At the DFT (r2SCAN) level, RbGdSe2 (R-3m) shows a mean atomic volume of 31.4 Å^3/atom. Experiment gives RbGdSe2 (R-3m) a volume of 30.84 Å³/atom (153 K, diffraction).
At the DFT (r2SCAN) level, RbGaO2 (C2/c) shows a computed direct band gap of 3.51 eV.
According to hybrid DFT (HSE06), In2ZrI6 (I4/m) has a computed direct band gap of 2.53 eV.
At the DFT-PBE level, thallium tungstate (Tl2WO4) (Fdd2) shows a density of 6.90 g cm⁻³, a decomposition energy (negative if stable) of 1 meV/atom and an energy of cohesion of 5.22 eV/atom. As measured, Tl2WO4 (hexagonal) has a density of 7.854 g/cm³.
At the DFT-PBE level, zeta-V4C3 shows a computed bandgap energy of 0.00 eV.
According to DFT (r2SCAN), TlCuPSe3 (P21/c) has a mean atomic volume of 25.6 Å^3/atom. Measurements on it find a volume of 24.70 Å³/atom (175 K, diffraction).
According to DFT (r2SCAN), NiPd3Cu4 (Im-3m) has an enthalpy of formation of -0.03 eV/atom.
According to DFT (r2SCAN), Pa2VO6 (C2/m) has a mean atomic volume of 12.4 Å^3/atom.
At the DFT (r2SCAN) level, Ti3NiSi3 (C2/m) shows an enthalpy of formation of -0.80 eV/atom.
At the DFT (r2SCAN) level, Os9Al7 (Pm-3m) shows a mean atomic volume of 13.6 Å^3/atom.
At the DFT (r2SCAN) level, Fe4GaN5 (I-4) shows a computed direct band gap of 0.76 eV.
At the r²SCAN+U level, Cs2LiNiF6 (C2/m) (remark: the magnetic order is undecided) shows a total magnetic moment per atom of 0.10 μB/atom.
At the DFT (r2SCAN) level, WNiP2 (P63/mmc) shows a bulk modulus of 205 GPa.
According to r²SCAN+U, AgMnSbBr6 (Pnn2) has an enthalpy of formation of -0.79 eV/atom.
According to r²SCAN+rVV10, Ga2TeS2 (I41md) has a computed bandgap energy of 2.44 eV.
According to the RPA on formation and cohesion (on PBEsol's orbitals), wurtzite-stannite copper zinc silicon sulfide has a cohesive energy in the random-phase approximation of 3.51 eV/atom and a formation energy from exact exchange plus RPA correlation (EXX+RPA) of -0.69 eV/atom.
According to r²SCANh, LuHfSbO6 (P2/c) has a computed direct band gap of 4.37 eV, a computed band gap with SOC of 4.35 eV, a density of 9.10 g cm⁻³ and a decomposition energy (negative if stable) of 49 meV/atom.
According to r²SCAN+rVV10, Ge2SiO6 (P42/mnm) has a computed bandgap energy of 3.56 eV.
At the hybrid DFT (HSE06) level, Y2HgO2Cl4 (P21) shows a computed direct band gap of 4.36 eV.
According to DFT-PBE, Gd2Hf3O9 (P1) has an enthalpy of formation of -3.43 eV/atom.
At the DFT-PBE level, LiLaPtPb (F-43m) shows a mean atomic volume of 22.1 Å^3/atom.
At the DFT (r2SCAN) level, LiCu2Sn (P63/mmc) shows an enthalpy of formation of -0.19 eV/atom.
According to r²SCAN+U, Ca2UO4 (Pbam) has a computed bandgap energy of 1.62 eV.
At the r²SCAN+rVV10 level, Cs2Al5F17 (Cmmm) shows a density of 3.72 g cm⁻³ and an energy of cohesion of 5.26 eV/atom.